Simulation summary

Within r²SCAN, a (112̄0) slab of CaYTeSe (R3m) (film thickness 8.4 Å) is found to have a mean nearest-neighbour distance of 2.885 Å, a slab thickness between the outermost nuclei of 6.867 Å and a shortest interatomic distance of 2.787 Å. A (010) slab of LaAuS₂ (C2/m) (film thickness 11.5 Å) was studied in r²SCAN, where its mean nearest-neighbour distance equals 2.427 Å, its slab thickness between the outermost nuclei equals 9.239 Å and its shortest interatomic distance equals 2.277 Å. A (010) slab of Hg₅SeTe₄ (Cm) (film thickness 9.1 Å) was studied in GGA-PBEsol (remark: doubtful: the cells may differ in a second way, such as a distortion that only some of them made, so their differences needn't come from the stated change), where its surface energy equals 0.15 J/m^2. The (10-10) surface of Ta2RuN3 (P-62m) (13.3 Å film) was studied in r²SCAN+SOC, where its theoretical energy band gap equals 0.00 eV. The neutral point defect V_{C} in Sc₃C (R3̄m) (36-atom host supercell, Sc-rich regime) was studied in vdW-DF2 (remark: doubtful: it includes the strain energy of another functional's geometry), where its formation energy E_f equals 0.29 eV. Cs₂AgFeCl₆ double perovskite was studied in GGA-PBEsol (remark: not the ground state), where its mean atomic volume equals 25.7 Å³/atom. Zn7S6Se (R3m) was studied in DD-RSH-CAM, where its theoretical largest eigenvalue gap in the neighborhood of the Fermi level equals 3.234 eV and its theoretical highest occupied to lowest unoccupied eigenvalue gap equals 3.234 eV. A neutral Pd vacancy in Co3PdNi3 (R3) (28-atom cell, from the pure elements) was studied in SOGGA (remark: doubtful: it includes the strain energy of another functional's geometry), where its formation energy E_f equals 2.34 eV. Within Stillinger-Weber (force field), Zn₃SeTe₂ (P6₃mc) is found to have a c44 of 25.22 GPa, a ν_VRH of 0.321, a polycrystalline P-wave velocity of 4.399 km/s, a v_t (polycrystal) of 2.260 km/s and a Θ_D (elastic) of 252.8 K. Within HISS, a (110) slab of Pd₈Cu (I4/mmm) (film thickness 17.3 Å) is found to have an electronic density of states near the Fermi level (within about 0.2 eV) of 0.755 states/eV per atom. The (100) surface of Hf2CN (P4/nmm) (4.8 Å film) was studied in r²SCAN+SOC, where its electronic density of states near the Fermi level (within about 0.2 eV) equals 0.486 states/eV per atom. IrCo2Ni (P-6m2) was studied in PET-OMat-S (machine-learned potential), where its polycrystalline shear modulus in the Voigt-Reuss-Hill approximation equals 104.3 GPa, its polycrystalline Young's modulus (Hill) equals 267.1 GPa, its c11 equals 372.8 GPa, its c12 equals 143.0 GPa, its c13 equals 111.8 GPa and its c33 equals 353.5 GPa. Within r²SCAN, a (101̄0) slab of CaLa₂Te₃ (P3̄m1) (film thickness 3.9 Å) is found to have a vacuum work function of 3.72 eV. A (110) slab of Pd₂InAl (P4/mmm) (film thickness 8.6 Å) was studied in r²SCAN, where its surface energy equals 1.10 J/m^2. When FePt3 (Pm-3m) is measured, the ordered moment is 3.3 μB (for Fe, neutron diffraction). Within HSE, L12 FePt₃ (Pm3̄m) (remark: not the ground state) is found to have an electronic density of states near the Fermi level (within about 0.4 eV) of 0.365 states/eV per atom, a spin polarization near E_F of -20.78 % and a maximum local spin moment of 3.826 μB. A (100) slab of TiNb₂Ge₂ (P4/mbm) (film thickness 10.1 Å) was studied in r²SCAN, where its mean nearest-neighbour distance equals 2.612 Å, its slab thickness between the outermost nuclei equals 8.849 Å and its shortest interatomic distance equals 2.573 Å. A (101̄0) slab of Mg₂IrAl₃ (P6₃/mmc) (film thickness 9.1 Å) was studied in HSE, where its theoretical energy band gap equals 0.00 eV. A (001) slab of KInS (Cmcm) (film thickness 6.0 Å) was studied in GGA-PBEsol, where its EA equals 2.35 eV. BaCuN (P1̄) was studied in r²SCAN, where its lattice constant a equals 5.572 Å, its lattice parameter b equals 7.714 Å and its lattice constant c equals 9.504 Å. YFeAl₄ (Pmma) was studied in PET-OMat-S (machine-learned potential) (remark: without LO-TO splitting), where its ω_max(Γ) equals 455 cm⁻¹. The (110) surface of Ti2InAl (P4/mmm) (8.1 Å film) was studied in GGA-PBEsol, where its electronic density of states near the Fermi level (within about 0.2 eV) equals 1.058 states/eV per atom. The neutral point defect Ti_{As} in Ti₆AuAs₂ (P31m) (27-atom supercell) was studied in HSE, where its electronic density of states near the Fermi level (within about 0.4 eV) equals 0.617 states/eV per atom. Within AM05, the point defect Hg_{Au} in Au₂Cu (I4/mmm) (on 1 of 18 sublattice sites) is found to have an electronic density of states near the Fermi level (within about 0.4 eV) of 0.277 states/eV per atom. Within HSE, a (100) slab of Na₂Tl₃Br₅ (C2/m) (film thickness 12.7 Å) is found to have a theoretical energy band gap of 3.65 eV.